First-principles data

| Formula | Symmetry | Theory | Formation energy per atom [eV/atom] | measured |
|---|---|---|---|---|
| Pd$_2$Sr$_3$As$_2$ | Immm, No. 71 | r²SCAN | -0.88 | - |
| PtLaGe | I4$_1$md, No. 109 | r²SCAN | -1.21 | - |
| ThRu2Si2 | I4/mmm | PBE | -0.93 | - |
| RhRaGe | Pnma, No. 62 | r²SCAN | -0.62 | - |
| ZrHfO$_2$ | P$\bar{6}$, No. 174 | r²SCAN | -2.86 | - |
| Ir$_2$TbB$_2$ | Fddd, No. 70 | r²SCAN | -0.85 | - |
| FeVAs₂ | #11 | r²SCAN | -0.35 | - |
| PtTaSi | Pnma, No. 62 | r²SCAN | -0.76 | - |
| ZnKSb | P$\bar{6}$m2, No. 187 | r²SCAN+rVV10 | -0.49 | - |
| Rh$_5$Te | P4/nmm, No. 129 | r²SCAN | -0.10 | - |
| Cu$_3$BiS$_3$ | R3m, No. 160 | r²SCAN | -0.25 | Cu3BiS3 (P212121): formation enthalpy -209.9 kJ/mol, or -0.3108 eV/atom (powder, 298 K, EMF with solid electrolyte) |
| AuBe5-type Ni$_5$Zr | - | r²SCAN | -0.30 | formation enthalpy -210 kJ/mol |
| Ni$_2$BaGe$_2$ | I4/mmm, No. 139 | r²SCAN+rVV10 | -0.50 | - |
| BeCo$_2$Si | Fm$\bar{3}$m, No. 225 | r²SCAN | -0.49 | - |
| SnOs$_3$Mg$_8$H$_{18}$ | Pm$\bar{3}$m, No. 221 | r²SCAN | -0.39 | - |
| SnLi$_6$Ge$_2$O$_9$ | C2, No. 5 | r²SCAN | -2.10 | - |